Simulation summary

Q: What does r²SCAN give for CuGeAsSe in #160?
A: The lattice parameter a is 3.949 Å, the c-axis lattice parameter is 19.32 Å, the ρ is 5.538 g/cm3, the average distance from each atom to its closest neighbor is 2.366 Å and the shortest interatomic distance d_min is 2.361 Å.

Task: estimate the r²SCAN result for As_Si in K3SiTe3 in #12 (on 1 of 4 sublattice sites).
Answer: lattice parameter a 9.727 Å, cell parameter along the b axis 13.80 Å, c-axis lattice parameter 8.932 Å, mean distance between the dopant and its 4 nearest neighbours 2.656 Å and volume change per atom 0.776 %

Q: What does r²SCAN give for Ta3W2 in I4/mmm?
A: The lattice parameter a is 3.241 Å and the c-axis lattice parameter is 16.23 Å.

Q: What does r2SCAN+D3(BJ) give for Ga4Se3S in C2/m?
A: The lattice parameter a is 32.60 Å, the cell parameter along the b axis is 3.711 Å and the c-axis lattice parameter is 6.422 Å.

Q: What does HSE06 give for S substituting for O (4-fold site) in La4Ti3O12 in R-3 (1 in 24)?
A: The lattice parameter a is 5.589 Å, the c-axis lattice parameter is 27.62 Å, the average distance from the dopant site to its nearest neighbor is 2.456 Å and the volume change per atom is 6.866 %.

Task: estimate the r²SCAN result for Fe substituting for Ag in Ag2HgSnSe4 in Pmn21 (1 in 8).
Answer: lattice parameter a 8.503 Å, cell parameter along the b axis 7.446 Å, c-axis lattice parameter 7.068 Å, mean distance between the dopant and its 4 nearest neighbours 2.456 Å and volume change per atom -0.826 %

Task: estimate the r²SCAN result for Ca5Ag4Zn in P4/mmm.
Answer: lattice parameter a 3.696 Å, c-axis lattice parameter 18.22 Å, ρ 4.652 g/cm3, average distance from each atom to its closest neighbor 3.181 Å and shortest interatomic distance d_min 3.177 Å

Q: What does r²SCAN give for NaCdAs in #216?
A: The lattice parameter a is 6.551 Å, the ρ is 4.970 g/cm3, the average distance from each atom to its closest neighbor is 2.837 Å and the shortest interatomic distance d_min is 2.837 Å.

Task: estimate the r²SCAN result for CaCu9Cd2 in P4/mbm.
Answer: lattice parameter a 8.300 Å, c-axis lattice parameter 5.028 Å, ρ 8.023 g/cm3, average distance from each atom to its closest neighbor 2.549 Å and shortest interatomic distance d_min 2.441 Å

Task: estimate the r²SCAN result for Nb_Si in FeSi2 in #123 (on 1 of 16 sublattice sites).
Answer: lattice parameter a 2.684 Å, c-axis lattice parameter 5.223 Å, mean distance between the dopant and its 5 nearest neighbours 2.560 Å and volume change per atom 2.520 %

Q: What does r²SCAN give for Au_Zn in Cs3ZnH5 in #140 (on 1 of 4 sublattice sites)?
A: The lattice parameter a is 8.249 Å, the c-axis lattice parameter is 12.39 Å, the mean distance between the dopant and its 4 nearest neighbours is 1.721 Å and the volume change per atom is 1.534 %.

Task: estimate the PBEsol result for P_B (3-fold site) in TaMn2B4 in #71 (on 1 of 20 sublattice sites).
Answer: lattice parameter a 3.048 Å, cell parameter along the b axis 3.138 Å, c-axis lattice parameter 12.84 Å, mean distance between the dopant and its 3 nearest neighbours 1.978 Å and volume change per atom 2.196 %

Q: What does PBEsol give for Fe7Ni in #139?
A: The lattice parameter a is 3.950 Å and the c-axis lattice parameter is 11.27 Å.

Q: What does r²SCAN give for Cl_O (next to 1 Pd) in Sr2PdO4 in #55 (on 1 of 16 sublattice sites)?
A: The lattice parameter a is 6.133 Å, the cell parameter along the b axis is 9.871 Å, the c-axis lattice parameter is 3.413 Å, the average distance from the dopant site to its nearest neighbor is 2.263 Å and the volume change per atom is 4.085 %.

Task: estimate the PBEsol result for Nb_Ti in TiGeO4 in #13 (on 1 of 4 sublattice sites).
Answer: lattice parameter a 4.482 Å, cell parameter along the b axis 5.432 Å, c-axis lattice parameter 4.891 Å, mean distance between the dopant and its 6 nearest neighbours 1.988 Å and volume change per atom 2.236 %

Q: What does r²SCAN give for Br_I in AgCu2I4 in #82 (on 1 of 20 sublattice sites)?
A: The lattice parameter a is 6.171 Å, the c-axis lattice parameter is 11.85 Å, the mean distance between the dopant and its 3 nearest neighbours is 2.529 Å and the volume change per atom is -0.807 %.

Task: estimate the r2SCAN+D3(BJ) result for Sn_Zr (site 1 of 3) in Zr3SSe5 in #156 (on 1 of 12 sublattice sites).
Answer: lattice parameter a 3.776 Å, c-axis lattice parameter 18.32 Å, mean distance between the dopant and its 6 nearest neighbours 2.662 Å and volume change per atom 0.294 %

Task: estimate the PBEsol result for O_N (6-fold site) in LiBa2Fe2N3 in #15 (on 1 of 12 sublattice sites).
Answer: lattice parameter a 6.730 Å, cell parameter along the b axis 11.59 Å, c-axis lattice parameter 6.560 Å, mean distance between the dopant and its 2 nearest neighbours 1.914 Å and volume change per atom -0.746 %

Q: What does PBEsol give for Cs substituting for Ba in BaMn2Ge2 in I4/mmm (1 in 5)?
A: The lattice parameter a is 4.022 Å, the c-axis lattice parameter is 12.84 Å, the mean distance between the dopant and its 8 nearest neighbours is 3.450 Å and the volume change per atom is 3.025 %.

Task: estimate the r²SCAN result for Si substituting for Bi in Pd2AuBi in Fm-3m (1 in 8).
Answer: lattice parameter a 6.599 Å, mean distance between the dopant and its 8 nearest neighbours 2.546 Å and volume change per atom -1.451 %

Task: estimate the HSE06 result for N_O (site 1 of 2) in Ca2VO3 in #71 (on 1 of 24 sublattice sites).
Answer: lattice parameter a 3.267 Å, cell parameter along the b axis 4.636 Å, c-axis lattice parameter 9.778 Å, mean distance between the dopant and its 6 nearest neighbours 2.273 Å and volume change per atom 0.126 %

Measurements on Ba2Si (Pnma) find a = 8.43, b = 5.4, c = 9.88 Å (diffraction, on the paper's own axes).
Task: estimate the r²SCAN result for Ba2Si in Pnma.
Answer: lattice parameter a 8.465 Å, cell parameter along the b axis 5.412 Å, c-axis lattice parameter 10.12 Å, ρ 4.338 g/cm3, average distance from each atom to its closest neighbor 3.336 Å and shortest interatomic distance d_min 3.323 Å

Task: estimate the r²SCAN result for Pb_In in Zr6PdIn in #200 (on 1 of 4 sublattice sites).
Answer: lattice parameter a 5.556 Å, mean distance between the dopant and its 12 nearest neighbours 3.135 Å and volume change per atom 0.285 %

Task: estimate the r²SCAN result for Zn_Cu in Ag3CuO2 in #166 (on 1 of 4 sublattice sites).
Answer: lattice parameter a 6.980 Å, c-axis lattice parameter 7.216 Å, mean distance between the dopant and its 2 nearest neighbours 1.818 Å and volume change per atom 2.008 %